First-principles data

formula  symmetry  system  functional  remark  result  observed
Hf2Zr2O  P4/mmm  -  SevenNet-0 (machine-learned potential)  -  G_VRH 56.48 GPa; Young's modulus E in the Hill approximation 151.1 GPa; elastic stiffness coefficient c11 214.0 GPa; elastic stiffness coefficient c12 119.8 GPa; elastic stiffness coefficient c13 118.9 GPa; elastic stiffness coefficient c33 261.4 GPa  -
YTlSe3  R3m  -  MACE-MPA-0+D3(BJ) (machine-learned potential)  -  G_VRH 13.74 GPa; Young's modulus E in the Hill approximation 36.71 GPa; elastic stiffness coefficient c11 62.01 GPa; elastic stiffness coefficient c12 29.02 GPa; elastic stiffness coefficient c13 24.81 GPa; elastic stiffness coefficient c33 56.23 GPa  -
Al2P2SeS5  Cm  -  PET-OMAD-S+D3(BJ) (machine-learned potential)  -  G_VRH 13.16 GPa; Young's modulus E in the Hill approximation 34.18 GPa; largest normal-mode wavenumber at the simulation cell's Brillouin-zone center 493.8 1/cm; mixing energy relative to AlPSe3 and AlPS3 in the C2/m structure 15.89 meV atom⁻¹; VRH Poisson's ratio 0.298  -
Sr2GaNbO6  I4/m  -  PET-OMAD-S (machine-learned potential)  doubtful: the cell is unstable against strain in DFT  G_VRH 66.12 GPa; Young's modulus E in the Hill approximation 174.8 GPa; elastic stiffness coefficient c11 272.7 GPa; elastic stiffness coefficient c12 86.95 GPa; elastic stiffness coefficient c13 119.5 GPa; elastic stiffness coefficient c33 282.2 GPa  -
In4Al3N6As  R3m  -  PET-OMAD-S (machine-learned potential)  -  G_VRH 46.61 GPa; Young's modulus E in the Hill approximation 124.7 GPa; elastic stiffness coefficient c11 194.7 GPa; elastic stiffness coefficient c12 100.6 GPa; elastic stiffness coefficient c13 78.70 GPa; elastic stiffness coefficient c33 249.8 GPa  -
TaVW2  P2/m  -  SevenNet-0 (machine-learned potential)  -  G_VRH 45.01 GPa; Young's modulus E in the Hill approximation 127.3 GPa; VRH Poisson's ratio 0.414; polycrystalline longitudinal elastic wave velocity v_l 4.451 km s⁻¹; aggregate shear-wave velocity V_S 1.705 km s⁻¹; elastic-constant Debye temperature T_D 228.1 K  -
NaSbS2  Pm  -  GGA-PBEsol  -  G_VRH 16.78 GPa; Young's modulus E in the Hill approximation 42.15 GPa; VRH Poisson's ratio 0.256; polycrystalline longitudinal elastic wave velocity v_l 3.681 km s⁻¹; aggregate shear-wave velocity V_S 2.107 km s⁻¹; elastic-constant Debye temperature T_D 245.3 K  -
RhPdZnAl  P4mm  -  PET-OMat-S (machine-learned potential)  -  G_VRH 61.73 GPa; Young's modulus E in the Hill approximation 163.9 GPa; elastic stiffness coefficient c11 211.2 GPa; elastic stiffness coefficient c12 138.9 GPa; elastic stiffness coefficient c13 132.2 GPa; elastic stiffness coefficient c33 199.1 GPa  -
NaIrSe2  R3m  -  PET-MAD-S 1.6 (machine-learned potential)  -  G_VRH 24.02 GPa; Young's modulus E in the Hill approximation 63.74 GPa; elastic stiffness coefficient c11 130.8 GPa; elastic stiffness coefficient c12 47.68 GPa; elastic stiffness coefficient c13 35.24 GPa; elastic stiffness coefficient c33 76.69 GPa  -
Sc2O2Se  P-3m1  -  SevenNet-l3i5 (machine-learned potential)  -  G_VRH 48.98 GPa; Young's modulus E in the Hill approximation 127.3 GPa; elastic stiffness coefficient c11 166.8 GPa; elastic stiffness coefficient c12 77.33 GPa; elastic stiffness coefficient c13 70.72 GPa; elastic stiffness coefficient c33 182.4 GPa  -
K2HfNbO6  Fm-3m  -  MACE-MPA-0 (machine-learned potential)  -  G_VRH 80.91 GPa; Young's modulus E in the Hill approximation 204.4 GPa; elastic stiffness coefficient c11 297.2 GPa; elastic stiffness coefficient c12 67.18 GPa; elastic stiffness coefficient c44 63.74 GPa; VRH Poisson's ratio 0.263  -
BaZnAgGe2  I-4m2  -  PET-OMAD-S (machine-learned potential)  -  G_VRH 32.54 GPa; Young's modulus E in the Hill approximation 82.96 GPa; elastic stiffness coefficient c11 107.8 GPa; elastic stiffness coefficient c12 28.02 GPa; elastic stiffness coefficient c13 45.71 GPa; elastic stiffness coefficient c33 98.30 GPa  -
AuSn2Sb  R-3m  -  PET-OMat-S (machine-learned potential)  -  G_VRH 25.82 GPa; Young's modulus E in the Hill approximation 67.08 GPa; elastic stiffness coefficient c11 91.01 GPa; elastic stiffness coefficient c12 38.91 GPa; elastic stiffness coefficient c13 40.69 GPa; elastic stiffness coefficient c33 78.49 GPa  -
Mo2SiGe  Amm2  -  PET-OMAD-S (machine-learned potential)  -  G_VRH 85.64 GPa; Young's modulus E in the Hill approximation 225.1 GPa; VRH Poisson's ratio 0.314; polycrystalline longitudinal elastic wave velocity v_l 6.141 km s⁻¹; aggregate shear-wave velocity V_S 3.197 km s⁻¹; elastic-constant Debye temperature T_D 436.8 K  -
Rb2Ag2SeTe  P-6m2  -  vdW-DF3-opt2  -  G_VRH 15.83 GPa; Young's modulus E in the Hill approximation 40.00 GPa; elastic stiffness coefficient c11 71.10 GPa; elastic stiffness coefficient c12 34.78 GPa; elastic stiffness coefficient c13 12.86 GPa; elastic stiffness coefficient c33 28.40 GPa  -
Sn4Ge2Si3C3  P1  -  MACE-MPA-0 (machine-learned potential)  -  G_VRH 29.31 GPa; Young's modulus E in the Hill approximation 78.60 GPa; largest normal-mode wavenumber at the simulation cell's Brillouin-zone center 492.1 1/cm; mixing energy relative to Ge2SiC and Sn2SiC in the R3m structure 7.051 meV atom⁻¹; VRH Poisson's ratio 0.341; Vickers hardness predicted by an empirical model 4.425 GPa  -
In4NPAs2  P-4m2  -  PET-OMAD-S (machine-learned potential)  -  G_VRH 29.74 GPa; Young's modulus E in the Hill approximation 78.16 GPa; elastic stiffness coefficient c11 124.1 GPa; elastic stiffness coefficient c12 34.73 GPa; elastic stiffness coefficient c13 55.57 GPa; elastic stiffness coefficient c33 92.09 GPa  -
ZrTi5O2  Imm2  -  SevenNet-l3i5 (machine-learned potential)  doubtful: the cells may differ in a second way, such as a distortion that only some of them made, so their differences needn't come from the stated change  G_VRH 46.11 GPa; Young's modulus E in the Hill approximation 121.6 GPa; largest normal-mode wavenumber at the simulation cell's Brillouin-zone center 388.4 1/cm  -
AuInAg2  P4/mmm  -  PET-OMat-S (machine-learned potential)  -  G_VRH 11.72 GPa; Young's modulus E in the Hill approximation 33.32 GPa; elastic stiffness coefficient c11 87.64 GPa; elastic stiffness coefficient c12 60.35 GPa; elastic stiffness coefficient c13 67.61 GPa; elastic stiffness coefficient c33 71.24 GPa  -
Sr3CaZn2N3Cl3  Cm  -  r²SCAN  -  G_VRH 28.13 GPa; Young's modulus E in the Hill approximation 71.19 GPa; largest normal-mode wavenumber at the simulation cell's Brillouin-zone center 455.5 1/cm; VRH Poisson's ratio 0.265; polycrystalline longitudinal elastic wave velocity v_l 4.621 km s⁻¹; aggregate shear-wave velocity V_S 2.611 km s⁻¹  -
Zr3TiSi4  Cm  -  PET-MAD-S 1.6 (machine-learned potential)  -  G_VRH 87.88 GPa; Young's modulus E in the Hill approximation 216.1 GPa; largest normal-mode wavenumber at the simulation cell's Brillouin-zone center 421.4 1/cm; mixing energy relative to ZrSi and TiSi in the Cmcm structure 29.47 meV atom⁻¹; VRH Poisson's ratio 0.230; polycrystalline longitudinal elastic wave velocity v_l 6.882 km s⁻¹  -
HgTe  F-43m  at 2 GPa  GGA-PBEsol  -  G_VRH 13.42 GPa; Young's modulus E in the Hill approximation 37.07 GPa; elastic stiffness coefficient c11 61.64 GPa; elastic stiffness coefficient c12 47.06 GPa; elastic stiffness coefficient c44 20.18 GPa; VRH Poisson's ratio 0.381  HgTe (F-43m) at ambient pressure: shear modulus 14.7 GPa, Young's modulus 39.4 GPa (290 K, Hill average from single-crystal stiffnesses), Poisson's ratio 0.344 (isotropic average of measured elastic constants); HgTe (zinc blende, F-43m) at ambient pressure: C44 21.1 GPa (300 K); HgTe (zincblende, F-43m) at ambient pressure: C11 54.8 GPa (290 K), C12 38.1 GPa (290 K)
Ba2IrO3  Immm  -  SevenNet-0 (machine-learned potential)  -  G_VRH 32.57 GPa; Young's modulus E in the Hill approximation 84.71 GPa; VRH Poisson's ratio 0.301; polycrystalline longitudinal elastic wave velocity v_l 3.821 km s⁻¹; aggregate shear-wave velocity V_S 2.040 km s⁻¹; elastic-constant Debye temperature T_D 257.9 K  -
LuTiN2  R-3m  -  PET-MAD-S 1.6 (machine-learned potential)  -  G_VRH 165.9 GPa; Young's modulus E in the Hill approximation 395.2 GPa; elastic stiffness coefficient c11 420.9 GPa; elastic stiffness coefficient c12 103.1 GPa; elastic stiffness coefficient c13 108.0 GPa; elastic stiffness coefficient c33 438.8 GPa  -